At the PBEsol level, SnPbSeTe (P4/mmm, No. 123) shows a volume of 30.1 Å³/atom.
In experiments on Ge (Fd-3m), a = 5.658 Å (diamond cubic, literature value) and the density is 5.32 g/cm³ (fcc, 293 K). According to r2SCAN, germanium (Ge) has a lattice constant a of 5.675 Å, a density of 5.280 g/cm³, a mean distance to the nearest neighbour of 2.457 Å and a mean distance from Ge to its 4 nearest neighbours of 2.457 Å.
According to optB88-vdW, an ultrathin sheet of molybdenum disulfide (MoS₂) (remark: doubtful: it includes the strain energy of another functional's geometry) has an energy of formation of -0.98 eV/atom.
At the HSE06@PBE level, an ultrathin sheet of WSeTe (bilayer, 0° twist, Te atop Se) (remark: doubtful) shows an ionization energy of 5.44 eV.
According to PBEsol, Ga3P2As (P-4m2) has a volume of 20.9 Å³/atom.
According to PBE, Zr₂TaTiSi₄ (Pm, No. 6) (1:1 superlattice) has a volume of 16.4 Å³/atom.
According to rev-vdW-DF2, WMoSe₂S₂ (P3m1, No. 156) (4:4 superlattice) has a density of 7.201 g/cm³, a mean distance to the nearest neighbour of 2.476 Å, a lattice constant a of 3.234 Å, a lattice constant c of 25.56 Å, a mean distance from Se to its 3 nearest neighbours of 2.523 Å and a mean distance from S to its 3 nearest neighbours of 2.429 Å.
At the LDA level, WMoSe₄ (P6̄m2, No. 187) shows an energy of formation of -0.67 eV/atom.
At the PBE+D3(BJ) level, an ultrathin sheet of indium monoselenide (InSe) (two stacked monolayers, same orientation, selenium over hollow sites) shows an ionization energy of 5.63 eV.
According to PBE+D3(BJ), an ultrathin sheet of tin disulfide (SnS₂) (bilayer, 0° twist, S atop Sn) has a binding energy of the two layers of 0.284 J/m².
At the r2SCAN level, SrCaN (P2/c, No. 13) (2:2 superlattice) shows a mean distance from Ca to its 3 nearest neighbours of 2.436 Å and a mean distance from Sr to its 3 nearest neighbours of 2.596 Å.
According to PBE+D3(BJ), VSnS4 (P2/m) has an energy of formation of -0.64 eV/atom.
Experimentally, Si (Fd-3m) has a volume of 20.02 Å³/atom (298 K, diffraction). According to PBE, silicon (Si) has a volume of 20.4 Å³/atom.
At the HSE06@PBE level, an ultrathin sheet of Bi₂Se₂Te (bilayer, one layer rotated by 180°, Se directly above Se) shows a calculated band gap of 1.47 eV.
At the PBE level, SnGeSi4 (I-4m2) (1 + 1 superlattice) shows a hole mass (harmonic mean over directions) of 0.145 m_e, a shear modulus (Hill average) of 49.69 GPa, a Young's modulus (Hill average) of 121.1 GPa, a highest zone-centre vibration of the computed cell of 449.1 cm⁻¹, a Poisson's ratio (Hill average) of 0.218 and a Vickers hardness (empirical estimate) of 7.504 GPa.
According to LDA, HfZrN (Cmmm, No. 65) (1:1 superlattice) has a calculated band gap of 0.00 eV.
According to r2SCAN, an ultrathin sheet of tungsten diselenide (WSe₂) (bilayer, one layer rotated by 180°, Se directly above W) has an ionization energy of 5.22 eV.
According to r2SCAN, ZrTiTa2W2 (Pmma) (1 + 1 superlattice) has an energy of formation of 0.16 eV/atom.
Experiment gives NaCl (Fm-3m) a formation enthalpy of -411 kJ/mol (298 K, bomb calorimetry). According to r2SCAN, sodium chloride (NaCl) (remark: doubtful: it includes the strain energy of another functional's geometry) has an energy of formation of -2.10 eV/atom.
At the MACE-MPA-0 (machine-learned potential) level, Sc₂TaNbO₈ (P2, No. 3) (1:1 superlattice) shows an elastic Debye temperature of 494.9 K.
As measured, GdN (Fm-3m) has a saturation moment per atom of 3.3 μB (0 K). At the HSE06 level, rock salt gadolinium nitride shows a net moment of 3.50 μB/atom.
As measured, GdScO3 (Pnma) has a volume of 12.47 Å³/atom (diffraction). At the MACE-MPA-0 (machine-learned potential) level, GdScO3 (P3m1) (1 + 1 superlattice) shows a volume of 13.0 Å³/atom.
At the PBEsol level, ZrCrN₂ (P4/mmm, No. 123) shows a density of states within about 0.4 eV of the Fermi level of 0.384 states/eV per atom, a spin polarisation near the Fermi level of 27.17 % and a largest spin moment on one atom of 2.613 μB.
According to MACE-MPA-0 (machine-learned potential), FeWSi₂ (Amm2, No. 38) has an energy of formation of -0.07 eV/atom.
According to PBE, Cu4CoNiSn2 (C2/m) (2 + 2 superlattice) has a density of 9.106 g/cm³, a mean distance to the nearest neighbour of 2.574 Å, a lattice constant a of 9.613 Å, a lattice constant b of 5.343 Å, a lattice constant c of 8.653 Å and a β of the conventional cell of 90.00 °.
At the HSEsol level, an ultrathin sheet of BiSbSe₂Te (bilayer, 0° twist, Se atop Sb) (remark: doubtful: it includes the strain energy of another functional's geometry) shows a binding energy of the two layers of 0.050 J/m².
At the SCAN level, an ultrathin sheet of tungsten ditelluride (WTe₂) (bilayer, one layer rotated by 180°, Te directly above W) shows a calculated band gap of 1.09 eV.
According to revTPSS, Bi2FeRuO6 (R3) (1 + 1 superlattice) has a net moment of 0.40 μB/atom.
According to r2SCAN, Sn₂ZrRuO₆ (R3m, No. 160) (remark: doubtful: it includes the strain energy of another functional's geometry) has an energy of formation of -1.86 eV/atom.
At the vdW-DF-cx level, PdPtGeSi (Pm, No. 6) (1:1 superlattice) shows a density of states within about 0.4 eV of the Fermi level of 0.265 states/eV per atom.
At the r2SCAN level, an ultrathin sheet of hafnium diselenide (HfSe₂) (parallel-stacked bilayer with Se directly above non-interfacial Se) shows a calculated band gap of 0.75 eV.
At the PW91 level, a sheet of WS2 shows an electron affinity of 3.80 eV.